Calculated properties

## hexagonal Au5Ba (space group P6/mmm)
r2SCAN results
a-axis length: 5.840 Å
c-axis length: 4.524 Å
measured: a = 5.69, c = 4.542 Å (diffraction)

## rutile cell of 16 TiO2 formula units with substitution of 1 Ca for Ti and 2 F for O, minimum-energy configuration among those examined, no residual stress, sp. gr. P1, rutile parent-cell axes (a ≤ b)
LDA results
remark: not checked against measurements; the rutile cell can't hold a distortion that may lower it
cell length a: 4.577 Å
cell parameter along the b axis: 4.581 Å
c-axis length: 2.958 Å
cell volume per formula unit: 31.01 Å^3
greatest deviation of any interaxial angle from 90°: 0.4 degrees

## orthorhombic GaPd2La (space group Pnma), axis convention c < b < a
r2SCAN results
a-axis length: 7.699 Å
unit-cell edge length b: 7.028 Å
c-axis length: 5.874 Å

## vacancy-compensated Y-doped Pca2₁ HfO2, Y on 6.25% of cation sites and vacancies on 1.56% of O sites, (001)-oriented film at +1% biaxial strain, single Hf30Y2O63 special quasirandom structure
r²SCAN+rVV10 results
remark: not checked against measurements
a-axis lattice parameter: 5.297 Å
unit-cell edge b: 5.085 Å
unit-cell parameter c: 5.042 Å

## fluorite-type cobalt disilicide
RPBE results
a-axis length: 5.391 Å
measured: a = 5.36 Å (fluorite, 298 K)